Crystal	Symmetry	System	Theory	Result	lab value
K3SeO4F	I4/mcm	-	r²SCAN	lattice constant a 7.276 Å; lattice constant c 11.45 Å; density 3.061 g/cm³; mean distance to the nearest neighbour 2.122 Å; shortest distance from Se to its first shell of neighbours 1.655 Å; longest distance from Se to its first shell of neighbours 1.655 Å	-
KRbNaHoF₆	F4̄3m	-	GGA-PBEsol	lattice constant a 8.795 Å; density 4.163 g/cm³; mean distance to the nearest neighbour 2.352 Å	-
C₈H₂₀Cu₂I₂N₄S₄	P1̄	+1.5% (010) biaxial strain	HSE06+D3	lattice constant a 7.540 Å; lattice constant b 7.982 Å; lattice constant c 9.516 Å; density 2.239 g/cm³; mean distance to the nearest neighbour 1.286 Å; shortest distance from N to its first shell of neighbours 1.008 Å	C8H20Cu2I2N4S4 (P-1): a = 7.429, b = 8.076, c = 9.614 Å (single crystal, 296 K, single-crystal X-ray diffraction, on the paper's own axes)
TiPtGe	P4/nmm	+0.75% (001) biaxial strain	r²SCAN	lattice constant a 4.438 Å; lattice constant c 5.677 Å; density 9.374 g/cm³; mean distance to the nearest neighbour 2.613 Å; shortest distance from Ti to its first shell of neighbours 2.565 Å; longest distance from Ti to its first shell of neighbours 3.138 Å	-
Zr₃Rh₂PdAlIn₂	Amm2	+2% (001) biaxial strain	r²SCAN	lattice constant a 3.503 Å; lattice constant b 13.33 Å; lattice constant c 7.288 Å; density 8.220 g/cm³; mean distance to the nearest neighbour 2.678 Å; shortest distance from Al to its first shell of neighbours 2.510 Å	-
MgAg₂SnS₄	P4̄2m	-	HSE	lattice constant a 5.656 Å; lattice constant c 6.004 Å; density 4.211 g/cm³; mean distance to the nearest neighbour 2.457 Å	-
BaCaSr2Zn2Bi4	Cm	+3% biaxial strain in the (001) plane	r²SCAN	lattice constant a 18.30 Å; lattice constant b 4.918 Å; lattice constant c 7.782 Å; density 6.265 g/cm³; mean distance to the nearest neighbour 3.072 Å; shortest distance from Ca to its first shell of neighbours 3.213 Å	-
LuAlB₂O₆	R3̄	-	HSE	lattice constant a 4.677 Å; lattice constant c 15.11 Å; density 5.561 g/cm³; mean distance to the nearest neighbour 1.517 Å; shortest distance from B to its first shell of neighbours 1.375 Å; longest distance from B to its first shell of neighbours 1.375 Å	-
KSc2Br6	P-31m	-	r²SCAN	lattice constant a 6.845 Å; lattice constant c 7.490 Å; density 3.324 g/cm³; mean distance to the nearest neighbour 2.767 Å	-
Mo₂V₂C₃	R3m	pressure: 16 GPa	r²SCAN	lattice constant a 2.919 Å; lattice constant c 28.45 Å; density 7.827 g/cm³; mean distance to the nearest neighbour 2.049 Å; shortest distance from V to its first shell of neighbours 1.984 Å; longest distance from V to its first shell of neighbours 2.071 Å	-
epsilon-Ti2N	P42/mnm	-	r²SCAN	lattice constant a 4.935 Å; lattice constant c 3.023 Å; density 4.951 g/cm³; mean distance to the nearest neighbour 2.072 Å	a = 4.945, c = 3.034 Å (database), density = 4.91 g/cm³ (X-ray density)
HfMo2	Fd-3m	-	GGA-PBEsol	lattice constant a 7.490 Å; density 11.71 g/cm³; mean distance to the nearest neighbour 2.800 Å	a = 7.56 Å (C15 Cu2Mg type); HfMo2 (phase not stated): density = 11.5 g/cm³ (approximate)
Ca₂Co₂N₃	C2/m	pressure: 20 GPa	GGA-PBEsol	lattice constant a 9.539 Å; lattice constant b 3.114 Å; lattice constant c 5.306 Å; density 5.275 g/cm³; mean distance to the nearest neighbour 1.937 Å; shortest distance from Co to its first shell of neighbours 1.792 Å	-
Rb₂Sc₂Bi₂Se	I4/mmm	-	r²SCAN	lattice constant a 5.121 Å; lattice constant c 18.75 Å; density 5.118 g/cm³; mean distance to the nearest neighbour 2.989 Å	-
PuAu₅	P6/mmm	-	GGA-PBEsol	lattice constant a 5.494 Å; lattice constant c 4.612 Å; density 16.93 g/cm³; mean distance to the nearest neighbour 2.835 Å	-
HfV₂WO₁₀	P4	pressure: 10 GPa	HSE	lattice constant a 6.460 Å; lattice constant c 3.910 Å; density 6.352 g/cm³; mean distance to the nearest neighbour 1.725 Å	-
Hf₂TaSe₆	R3̄	+0.8% (0001) biaxial strain	r²SCAN+D3(BJ)	lattice constant a 6.368 Å; lattice constant c 18.57 Å; density 7.726 g/cm³; mean distance to the nearest neighbour 2.622 Å; shortest distance from Se to its first shell of neighbours 2.611 Å; longest distance from Se to its first shell of neighbours 2.661 Å	-
rock-salt GaTe	-	pressure: 2 GPa	r²SCAN	lattice constant a 5.794 Å; density 6.738 g/cm³; mean distance to the nearest neighbour 2.897 Å; shortest distance from Ga to its first shell of neighbours 2.897 Å; longest distance from Ga to its first shell of neighbours 2.897 Å; change in volume -3.363 %	GaTe (monoclinic, C2/m) at ambient pressure: density = 5.44 g/cm³
RuCo₂Ni	Cm	-	GGA-PBEsol	lattice constant a 8.286 Å; lattice constant b 2.509 Å; lattice constant c 4.344 Å; density 10.37 g/cm³; mean distance to the nearest neighbour 2.469 Å; β of the conventional cell 100.1 °	-
HfNi₄Zn₂Ge	P4/mmm	-	r²SCAN	lattice constant a 4.142 Å; lattice constant c 5.951 Å; density 10.03 g/cm³; mean distance to the nearest neighbour 2.514 Å	-
HfZr₂Mg₃	I4/mmm	-3% (110) biaxial strain	r²SCAN	lattice constant a 5.003 Å; lattice constant c 20.43 Å; density 5.652 g/cm³; mean distance to the nearest neighbour 3.016 Å; shortest distance from Mg to its first shell of neighbours 3.012 Å; longest distance from Mg to its first shell of neighbours 3.034 Å	-
MgZnO2	I-42d	-0.75% biaxial strain in the (001) plane	GGA-PBEsol	lattice constant a 4.508 Å; lattice constant c 9.290 Å; density 4.280 g/cm³; mean distance to the nearest neighbour 1.969 Å; shortest distance from O to its first shell of neighbours 1.966 Å; longest distance from O to its first shell of neighbours 1.978 Å	-
CoNi₄Ag₃	Cmmm	-	r²SCAN	lattice constant a 7.183 Å; lattice constant b 7.719 Å; lattice constant c 3.781 Å; density 9.778 g/cm³; mean distance to the nearest neighbour 2.570 Å	-
SrCu2O3	Cmmm	-	r²SCAN	lattice constant a 3.927 Å; lattice constant b 11.47 Å; lattice constant c 3.513 Å; density 5.514 g/cm³; mean distance to the nearest neighbour 2.013 Å	a = 3.93 Å (290 K, powder X-ray diffraction, on the paper's own axes)